First-principles data

ErRbK2I6 [R3]; SevenNet-l3i5 (machine-learned potential); elastic stiffness coefficient c44: 3.12 GPa; Hill-averaged Poisson ratio: 0.361; polycrystalline longitudinal sound velocity: 1.573 km/s; v_t (polycrystal): 0.734 km/s; Θ_D (elastic): 66.01 K
SrY2F8 [C2/m], -1.5% uniaxial strain along [001], other dimensions held; PBEsol; strain energy: 1.486 meV atom⁻¹; applied uniaxial stress (σ > 0 for tension): -2.478 GPa
GaInTe2 [Cm]; revTPSS (remark: doubtful: it includes the strain energy of another functional's geometry); ΔH_f: -0.25 eV/atom
ZrNbMoPd [F-43m]; r²SCAN; average volume per atom: 17.5 Å³/atom
HfTe2Se [P21/m]; r2SCAN+D3(BJ); average volume per atom: 26.6 Å³/atom
Mg2SrAs2O8 [R-3]; r²SCAN (remark: doubtful: two programs disagree under PBEsol); average of the 4 shortest interatomic distances from the As site: 1.694 Å
Ba4AsSe2Br [P2/m]; HSE06; average of the 6 shortest interatomic distances from the Br site: 3.435 Å
Rb2TeO2F4 [I4/m]; PBEsol (remark: doubtful); hole eff. mass (directional harmonic avg.): 6.488 m₀
SeS2 [C2], +0.5% uniaxial strain along [010]; MACE-MPA-0+D3(BJ) (machine-learned potential) (remark: doubtful: it relaxed to a cell whose proportions differ from the given one's by over 8%); strain energy: 0.015 meV atom⁻¹; applied uniaxial stress (σ > 0 for tension): 0.034 GPa
chalcopyrite silver indium sulfide; HSEsol+SOC; average volume per atom: 23.8 Å³/atom [measured: volume 24.16 Å³/atom (diffraction)]
Pd2P [Fm-3m]; LDA (VWN); N(E) within ~0.2 eV of E_F: 0.699 states/eV per atom; Fermi-surface average of v_F: 5.558 10⁵ m/s
W3NiB4 [Cm], shear strain of +5.4% between the [100] and [010] directions; r2SCAN+rVV10; N(E) within ~0.2 eV of E_F: 0.345 states/eV per atom; strain energy: 18.02 meV atom⁻¹; shear stress: 10.83 GPa
Ga2O3 [Pbcn], +2% uniaxial strain along [001], other dimensions held; MACE-MPA-0 (machine-learned potential); lowest zone-centre optic mode frequency (negative when imaginary): 123.5 1/cm
Ga2SbTe4 [I4/m]; PET-OMAD-S (machine-learned potential); ΔH_f: -0.14 eV/atom
K2RbH2F [I4/mmm], +0.75% equibiaxial strain in (001); r²SCAN; lattice strain perpendicular to the (001) planes: -0.271 %
ZnBeMg2S4 [R3m]; r²SCAN (remark: doubtful); lattice contribution to the c-axis thermal conductivity at 300 K: 5.044 W/m·K
H2Ba2SOI2 [Cm]; DSH; computed minimum direct energy gap: 5.635 eV
Zr3HfTi2Ge2Si [Amm2]; PBEsol; polycrystalline longitudinal sound velocity: 5.846 km/s; v_t (polycrystal): 3.370 km/s; Θ_D (elastic): 424.6 K
Ba2SiAl [R3m], at the lattice parameters of Ba2GaAl; HSE06; computed band gap: 0.00 eV
GaRuMg [Pmmm], +1.6% equibiaxial strain in (100); SG4 (remark: without LO-TO splitting); highest phonon wavenumber at q = 0 (without LO–TO splitting): 310 1/cm
CaGeI4 [C2/m]; rVV10; computed minimum direct energy gap: 2.341 eV
NaAg2TlCl6 [R3]; RS-DDH; computed band gap: 2.78 eV
SiGeCl4 [Pmn21], +1% equibiaxial strain in (100); r2SCAN+D3(BJ); lowest zone-centre optic mode frequency (negative when imaginary): 11.90 1/cm
Al3Ni2Nb [P4/mmm]; r²SCAN; ρ_ab (phonon-limited, 300 K): 12.80 μΩ cm; phonon-limited resistivity along the c axis at 300 K: 13.02 μΩ cm; electron-phonon coupling constant λ: 0.284; 300 K electron mean free path: 12.38 nm
Zn5Al3P4 [Cm]; r²SCAN; average volume per atom: 16.3 Å³/atom
AlMoB4 [P6/mmm]; PBEsol (remark: without LO-TO splitting); highest phonon wavenumber at q = 0 (without LO–TO splitting): 907 1/cm
Ag2CdSiS4 [Pmn21]; MACE-MPA-0+D3(BJ) (machine-learned potential); average volume per atom: 22.0 Å³/atom
hexagonal Mn3Ge, -2.25% uniaxial deformation along [0001]; HSE06; computed band gap: 0.00 eV [measured: unstrained Mn3Ge (phase not stated): band gap 0 eV (a metal, no gap)]
AuPd2V [Fmmm]; r²SCAN; total magnetic moment per atom: 0.00 μ_B/atom
Be4Br6ICl [P1]; MGGAC (remark: doubtful); m_e*: 0.94 m₀
Nb3C2 [R-3c]; PET-OMAD-S (machine-learned potential); elastic stiffness coefficient c44: 128.8 GPa; Hill-averaged Poisson ratio: 0.277; polycrystalline longitudinal sound velocity: 7.221 km/s; v_t (polycrystal): 4.008 km/s; Θ_D (elastic): 569.2 K
TiBaN2 [P4/nmm]; LDA (remark: doubtful); m_e*: 0.23 m₀